First-principles data

| formula | symmetry | case | theory | remark | result | expt. |
|---|---|---|---|---|---|---|
| MoIr | #123 | - | SCAN | - | calculated band gap 0.00 eV | MoIr (Pmma): band gap = 0 eV (a metal, no gap) |
| Cs2NaCdF6 | #225 | - | hybrid DFT (HSE06) | - | lowest optical phonon at the zone centre (negative if imaginary) -109.9 cm⁻¹ | - |
| In2SbSe | #123 | at the lattice parameters of In2SbTe | DFT-PBEsol | - | calculated band gap 0.00 eV | - |
| SrPtO3 | #74 | under biaxial strain of -2% in the (100) plane | HISS | - | volume 11.8 Å³ per atom | - |
| Mg3Zn2O5 | C2/m | +1.5% biaxial strain in the (010) plane | DFT (r2SCAN) | without LO-TO splitting | top optical phonon 557 cm⁻¹ | - |
| MoCo | #123 | under biaxial strain of -2% in the (001) plane | DFT (r2SCAN) | - | density of states within about 0.2 eV of the Fermi level 0.552 states/eV per atom; mean Fermi velocity 6.248 10⁵ m/s; energy relative to the unstrained cell 16.51 meV/atom; mean in-plane stress, positive in tension -10.87 GPa | - |
| AlW2C2 | #71 | - | DFT-PBEsol | - | calculated band gap 0.00 eV | - |
| Mo2Ru3Ni | #156 | - | hybrid DFT (HSE06) | - | density of states within about 0.2 eV of the Fermi level 0.773 states/eV per atom; shear modulus (Hill average) 118.2 GPa; Young's modulus (Hill average) 313.2 GPa; elastic constant C11 457.3 GPa; elastic constant C12 268.2 GPa; elastic constant C13 175.6 GPa | - |
| rocksaline MgMoN2 | - | ε_[11-20] = +1.6%, uniaxial | DFT (r2SCAN) | - | lattice constant a 2.913 Å; lattice constant c 10.50 Å; density 6.317 g/cm³; mean distance to the nearest neighbour 2.119 Å; shortest distance from N to its first shell of neighbours 2.112 Å; longest distance from N to its first shell of neighbours 2.161 Å | unstrained MgMoN2 (P63/mmc): a = 2.924 Å (powder XRD) |
| Cu2SiO4 | I-42d | - | DFT-PBEsol | doubtful | volume 11.1 Å³ per atom | - |
| SiGeS2 | #8 | - | r2SCAN+D3(BJ) | - | highest zone-centre vibration of the computed cell 551.5 cm⁻¹; energy of mixing from SiS and GeS in the Cmc21 structure 10.04 meV/atom | - |
| LN-type zinc metastannate | - | ε_[1-100] = +1.5%, uniaxial | DFT-PBEsol | - | lowest optical phonon at the zone centre (negative if imaginary) 107.6 cm⁻¹ | - |
| VNb5N6 | #155 | - | DFT-PBEsol | without LO-TO splitting | top optical phonon 642 cm⁻¹ | - |
| LaV2Si2C | P4/mmm | - | PET-OMAD-S (machine-learned potential) | - | shear modulus (Hill average) 90.12 GPa; Young's modulus (Hill average) 223.4 GPa; elastic constant C11 291.6 GPa; elastic constant C12 91.04 GPa; elastic constant C13 73.42 GPa; elastic constant C33 237.3 GPa | - |
| BaSr2S3 | #164 | - | vdW-DF-cx | doubtful: it includes the strain energy of another functional's geometry | energy of formation -2.44 eV per atom | - |
| N3Cl | Cmc21 | - | r2SCAN+D3(BJ) | without LO-TO splitting | top optical phonon 2177 cm⁻¹ | - |
| Li2SrPbBi2 | #164 | - | DFT (r2SCAN) | - | hole mass (harmonic mean over directions) 0.195 m_e; median energy of the optical transitions 1.808 eV | - |
| ScSi | Pnma | - | r2SCAN-L | - | density of states within about 0.2 eV of the Fermi level 0.480 states/eV per atom | - |
| Ga2In2AsSb3 | R3m | - | DFT (r2SCAN) | - | energy of formation -0.21 eV per atom | - |
| MgAl2HfO6 | #146 | - | BLYP | doubtful | hole mass (harmonic mean over directions) 2.454 m_e | - |
| MgLaScCd | #216 | - | DFT (LDA) | - | density of states within about 0.2 eV of the Fermi level 1.176 states/eV per atom; mean Fermi velocity 2.653 10⁵ m/s | - |
| Be4CdTe5 | #119 | ε_[001] = +1.6%, uniaxial | hybrid DFT (HSE06) | - | mean transverse strain -0.484 % | - |
| Mn5Co | #189 | - | DFT (r2SCAN) | doubtful | lowest optical phonon at the zone centre (negative if imaginary) 142.5 cm⁻¹ | - |
| Li3Cl2At | #44 | - | DFT (r2SCAN) | doubtful | hole mass (harmonic mean over directions) 0.854 m_e | - |